| Crystal | Symmetry | Theory | Formation energy [eV/atom] | experimental value |
|---|---|---|---|---|
| Sc4Zr4Pt7Cu | P4/mmm | DFT (PBEsol) | -0.98 | - |
| CaRhH7 | Cm | DFT (r2SCAN) | -0.31 | - |
| CsNi2Se2 | Cmmm | DFT (r2SCAN) | -0.63 | - |
| TiP-type HfP | P63/mmc | DFT (r2SCAN) | -1.44 | - |
| Cs2AgPdCl5 | P4/mmm | DFT (r2SCAN) | -1.44 | - |
| Li7Mg4Cu7Sb2 | P-3m1 | DFT (r2SCAN) | -0.32 | - |
| Au2P3 | C2/m | r2SCAN+rVV10 | -0.14 | formation enthalpy -97.5 kJ/mol (298 K, relative to white phosphorus) |
| CuMg2TaO5 | P31m | DFT (r2SCAN) | -2.62 | - |
| AgAlSe2 | P-4m2 | DFT (r2SCAN) | -0.70 | - |
| TaVC2 | R-3m | DFT (r2SCAN) | -0.58 | - |
| bismuth tellurium chloride | Pnma | r2SCAN+rVV10 | -0.66 | BiTeCl (P63mc): formation enthalpy -165.2 kJ/mol, or -0.5709 eV/atom (298 K, from decomposition vapour pressure data) |
| Ru3RhB6 | P3m1 | DFT (r2SCAN) | -0.31 | - |
| CsAs2F7 | C2 | DFT (r2SCAN) | -2.45 | - |
| HfTe | P4/nmm | r2SCAN+rVV10 | -0.80 | - |
| LiTi2In | I4/mmm | DFT (r2SCAN) | -0.06 | - |
| gold monosulfide | C2/m | r2SCAN+rVV10 | -0.04 | - |
| Li2Tl2SiTe4 | Ibam | r2SCAN+rVV10 | -0.55 | - |
| K3TlF4 | Pm-3m | DFT (r2SCAN) | -2.65 | - |
| Li3Pb7 | P63mc | DFT (r2SCAN) | -0.14 | - |
| Sr3UN4 | Fmm2 | DFT (r2SCAN) | -1.26 | - |
| Na2BeTe2 | Ibam | r2SCAN+rVV10 | -0.83 | - |
| La3TlN | Pm-3m | DFT (r2SCAN) | -0.99 | - |
| Pt2Au3Al10 | Immm | DFT (r2SCAN) | -0.69 | - |
| BaGaSbO | P63mc | DFT (r2SCAN) | -1.67 | - |
| AsPO4 | Cc | DFT (r2SCAN) | -1.85 | - |
| Rb2KFeF6 | Fm-3m | r2SCAN+U | -2.95 | - |
| KRa3F6 | R-3m | rev-vdW-DF2 | -3.47 | - |
| PtBeSi | F-43m | DFT (r2SCAN) | -0.52 | - |
| Na2O2 | P-62m | DFT (r2SCAN) | -1.20 | formation enthalpy -510.9 kJ/mol (298 K) |
| CsPb3Sn2 | P-3m1 | r2SCAN+rVV10 | -0.12 | - |
| CH3NH3SnBr3 | Pm | r2SCAN+rVV10 | -0.52 | - |
| CsInW2O8 | P-3 | DFT (r2SCAN) | -2.26 | - |